Calculated properties

r2SCAN predicts that Pb4HgS5 (R-3m) has a mean atomic volume of 25.4 Å³/atom.
EAM (force field) gives orthorhombic TaW$_3$Ni$_2$ (Fmm2) a mean atomic volume of 14.5 Å³/atom.
HSE06 predicts that tetragonal Cu$_2$CdGeTe$_4$ (I$\bar{4}$2m) has a mean atomic volume of 28.9 Å³/atom.
r2SCAN predicts that monoclinic Nb$_2$S$_5$ (C2/m) has a mean atomic volume of 30.0 Å³/atom.
HISS+SOC gives cubic HfPdAgAl (F$\bar{4}$3m) (10 GPa) a mean atomic volume of 16.0 Å³/atom.
When SiO2 (P41212) is measured, the volume is 14.40 Å³/atom (338 K, diffraction). HSE06 predicts that α-cristobalite silicon(IV) oxide has a mean atomic volume of 15.1 Å³/atom.
r2SCAN+D3(BJ)+SOC gives trigonal Zr$_3$S$_3$Se$_2$Te (P3m1) (-2.4% isotropic strain within the (0001) plane) a mean atomic volume of 24.0 Å³/atom.
PBEsol gives orthorhombic Sc$_2$TaAsO$_8$ (Cmmm) a mean atomic volume of 11.1 Å³/atom.
r2SCAN predicts that tetragonal Al$_2$TeSe$_4$ (I4/m) (-1% isotropic strain within the (001) plane) has a mean atomic volume of 26.4 Å³/atom.
MS-PBEl gives tetragonal Nb$_2$Cu (P4/nmm) a mean atomic volume of 15.9 Å³/atom.
AM05 predicts that tetragonal hafnium monosulfide (I4$_1$md) (-3% isotropic strain within the (001) plane) has a mean atomic volume of 16.0 Å³/atom.
In the lab, unstrained In2O3 (R-3c) shows a volume of 12.61 Å³/atom (diffraction). r2SCAN+D3(BJ)+SOC gives corundum-type indium sesquioxide (+1.5% isotropic strain within the (11$\bar{2}$0) plane) a mean atomic volume of 12.8 Å³/atom.
PET-MAD-S 1.6 (machine-learned potential) gives orthorhombic MgCdHgSe$_3$ (Imm2) a mean atomic volume of 28.3 Å³/atom.
PET-OMat-S (machine-learned potential) predicts that hexagonal LuYPd$_4$Al$_2$ (P$\bar{6}$m2) has a mean atomic volume of 18.7 Å³/atom.
HSE06 gives tetragonal AlScIn$_2$N$_4$ (I4/mmm) (8 GPa) a mean atomic volume of 10.9 Å³/atom.
PBEsol predicts that trigonal Hg$_5$ZnSe$_2$Te$_4$ (P3m1) (remark: doubtful: two programs disagree under PBEsol) has a mean atomic volume of 31.5 Å³/atom.
r2SCAN gives In5NP2As2 (R3m) (-2.4% biaxial strain in the (0001) plane) a mean atomic volume of 23.8 Å³/atom.
rMS-RPBEl gives cubic ZnPdP (F$\bar{4}$3m) a mean atomic volume of 15.8 Å³/atom.
r2SCAN predicts that cubic NbPtCu$_4$ (F$\bar{4}$3m) has a mean atomic volume of 12.8 Å³/atom.
PET-MAD-S 1.6 (machine-learned potential) gives Al4N3P (Cm) a mean atomic volume of 12.6 Å³/atom.
vdW-DF3-opt1 predicts that trigonal Ti$_2$Mo$_2$Se$_5$Te$_3$ (P3m1) (+1% isotropic strain within the (0001) plane) has a mean atomic volume of 23.0 Å³/atom.
r2SCAN predicts that Ta2NbWRu2 (Cmmm) (+3% uniaxial strain parallel to [001]) has a mean atomic volume of 16.2 Å³/atom.
PBEsol predicts that In3NbO4 (Imm2) has a mean atomic volume of 18.5 Å³/atom.
r2SCAN gives Hg4SSe2Te (Cm) a mean atomic volume of 30.0 Å³/atom.
HSE06 predicts that Mg2GeSn (I4/mmm) has a mean atomic volume of 21.2 Å³/atom.
SCAN+rVV10 gives trigonal Fe$_7$Al$_2$ (P$\bar{3}$m1) a mean atomic volume of 11.8 Å³/atom.
r2SCAN gives monoclinic CsRbAlGaS$_4$ (C2) a mean atomic volume of 30.2 Å³/atom.
r2SCAN+D4 predicts that rhombohedral boron monoselenide (R$\bar{3}$m) (remark: doubtful: the cell may not be fully relaxed) has a mean atomic volume of 16.3 Å³/atom.
r2SCAN gives TiPtAg (I4mm) a mean atomic volume of 16.2 Å³/atom.
LDA gives tetragonal CuAg (P4/nmm) a mean atomic volume of 13.6 Å³/atom.
r2SCAN+rVV10 predicts that orthorhombic tungsten(V) oxytrichloride (Cmcm) has a mean atomic volume of 22.1 Å³/atom.
HISS gives cubic CuGaGe (F$\bar{4}$3m) a mean atomic volume of 16.3 Å³/atom.